Simulation summary

## Sc3InAlN5 in Cm, monoclinic
mBJ results
calculated smallest direct gap: 2.224 eV

## HfZrSe6, sheet
GGA-PBE results
calculated smallest direct gap: 0.509 eV

## Sn2Ge2SSe3 in Pm, monoclinic, +2.4% (001) biaxial strain, out-of-plane dimension fixed
rev-vdW-DF2 results
calculated smallest direct gap: 0.857 eV

## ordered Ge0.5Sn0.5O2 in Pmn2_1, orthorhombic
PBE0@PBE results
calculated smallest direct gap: 3.513 eV

## Sc2BaSnO6 in R3, rhombohedral
HSE06 hybrid DFT results
calculated smallest direct gap: 4.448 eV

## CdB2HfO6 in R-3, rhombohedral, (0001)-plane biaxial strain: +1.6%
HSE06@PBE results
calculated smallest direct gap: 6.092 eV

## ZrSn3O8 in I-42m, tetragonal
PBE0@PBE results
calculated smallest direct gap: 4.319 eV

## ordered Mg0.25Zn0.75O in C2/m, monoclinic
B3LYP results
calculated smallest direct gap: 4.193 eV
experimental value: Mg0.25Zn0.75O (alloy, P63mc): band gap 3.83 eV (film, optical absorption)